Simulation summary

In$_{3}$GaSe$_{4}$ (#156) was studied in LDA (VWN) (remark: doubtful: the gap is so narrow that the bands may be crossed or inverted), where its calculated E$_{g}$ equals 0.1 eV.
Ge2PtS4Se2 (P-3m1) was studied in r2SCAN+rVV10 (remark: doubtful: so small a gap may close between the k-points), where its calculated E$_{g}$ equals 0.0 eV.
β-Si3N4 (P63/m) (+1.5% shear strain between [11-20] and [1-100]) was studied in GFN1-xTB (tight binding), where its calculated E$_{g}$ equals 4.9 eV. Experimentally, unstrained Si3N4 (amorphous) has a band gap of 5.0 eV (298 K).
KYSn2O6 (I-42m) was studied in DFT (PBEsol), where its calculated E$_{g}$ equals 1.7 eV.
Within RPBE, In3AlO6 (R3) (+4.5% shear strain between [11-20] and [0001]) is found to have a calculated E$_{g}$ of 1.5 eV.
Within DFT (PBEsol), NbN (I41md) (-1.5% biaxial strain in the (001) plane) (remark: doubtful: the gap is so narrow that the bands may be crossed or inverted) is found to have a calculated E$_{g}$ of 0.1 eV. In the lab, unstrained NbN (δ, cubic, Fm-3m) shows a band gap of 0 eV (a metal, no gap).
D019 Ti$_{3}$Ga (#194) (-0.75% uniaxial deformation along [11$\bar{2}$0]) was studied in HSEsol, where its calculated E$_{g}$ equals 0.0 eV.
A sheet of Bi2InSbTe6 was studied in DFT (PBEsol), where its calculated E$_{g}$ equals 0.6 eV.
TiSnSi$_{2}$O$_{8}$ (#143) (P3 site ordering, fraction of unlike pairs = 25%) was studied in hybrid DFT (HSE06), where its calculated E$_{g}$ equals 5.3 eV.
CsAgO (I4/mmm) (-2% biaxial strain in the (001) plane) was studied in hybrid DFT (HSE06), where its calculated E$_{g}$ equals 2.8 eV.
Within DFT (r2SCAN), Ge$_{3}$Si (#187) is found to have a calculated E$_{g}$ of 0.4 eV.
Ge3SO6 (Cmcm) was studied in HSE06@PBE, where its calculated E$_{g}$ equals 3.9 eV.
Within GFN1-xTB (tight binding), ZrTi$_{3}$S$_{8}$ (#21) (-1% (001) biaxial strain) is found to have a calculated E$_{g}$ of 0.3 eV.
Within HSE06@PBE, SiSe$_{2}$ (#72) (+1.5% equibiaxial strain in (100), other strain components zero) is found to have a calculated E$_{g}$ of 2.4 eV. Experimentally, unstrained SiSe2 (phase not stated) has a band gap of 2.4 eV.
YLuO$_{3}$ (#161) was studied in hybrid DFT (HSE06), where its calculated E$_{g}$ equals 6.0 eV.
Pb2ZrTiO4S2 (I4mm) was studied in hybrid DFT (HSE06), where its calculated E$_{g}$ equals 2.2 eV.
Within HSE06@PBE, a sheet of CaSn3O4 (on the lattice of PbSn3O4) is found to have a calculated E$_{g}$ of 2.5 eV.
Within PBE+D3(BJ), rock-salt AgCl (#225) is found to have a calculated E$_{g}$ of 0.9 eV. As measured, AgCl (Fm-3m) has a band gap of 3.0 eV.
Within HSE06@PBE, cubic LaAlO$_{3}$ (-1% (001) biaxial strain) is found to have a calculated E$_{g}$ of 4.9 eV. As measured, unstrained LaAlO3 (amorphous) has a band gap of 5.6 eV.
InAl7N8 (P4/mmm) (+3% biaxial strain in the (001) plane) was studied in HSE06@PBE, where its calculated E$_{g}$ equals 3.7 eV.
Within optB88-vdW, HfZr$_{2}$N$_{3}$ (#12) is found to have a calculated E$_{g}$ of 0.0 eV.
ScInAlN$_{3}$ (#107) (+2% uniaxial deformation along [110]) was studied in GW (G0W0 from PBE), where its calculated E$_{g}$ equals 2.0 eV.
TiMoN$_{2}$ (#156) (+2.4% (0001) biaxial strain) was studied in DFT (LDA), where its calculated E$_{g}$ equals 0.0 eV.
Within hybrid DFT (HSE06), cubic PbHfO3 (Pm-3m) (started as Pm-3m) is found to have a calculated E$_{g}$ of 3.5 eV. When PbHfO3 (perovskite, Pbam) is measured, the band gap is 3.4 eV (optical measurement).
Within DFT (LDA), elpasolite Cs2KInF6 (Fm-3m) (remark: doubtful: the k-points may have missed a band edge, or a crossing of bands) is found to have a calculated E$_{g}$ of 5.7 eV.
MnCoNi$_{2}$ (#47) (+0.75% uniaxial deformation along [010]) was studied in BLYP, where its calculated E$_{g}$ equals 0.0 eV.
Within r2SCAN+rVV10, GeZnO$_{2}$ (#166) is found to have a calculated E$_{g}$ of 0.6 eV.
Within r2SCAN+D3(BJ), Al$_{2}$PAs (#160) (-1.5% axial strain along [1$\bar{1}$00] at fixed cross-section) is found to have a calculated E$_{g}$ of 1.5 eV.
CrP (P63/mmc) was studied in DFT (PBEsol), where its calculated E$_{g}$ equals 0.0 eV.
Within DFT (PBEsol), Ag3Cu3Sn2 (Pm) (+3% uniaxial strain along [100], other dimensions held) is found to have a calculated E$_{g}$ of 0.0 eV.
Y$_{2}$PdInSn$_{4}$ (#123) (+3% axial strain along [110] at fixed cross-section) was studied in DFT (PBEsol), where its calculated E$_{g}$ equals 0.0 eV.
Within hybrid DFT (HSE06), SnSi$_{2}$Ge$_{3}$ (#44) (+2.4% equibiaxial strain in (001), other strain components zero) is found to have a calculated E$_{g}$ of 0.8 eV.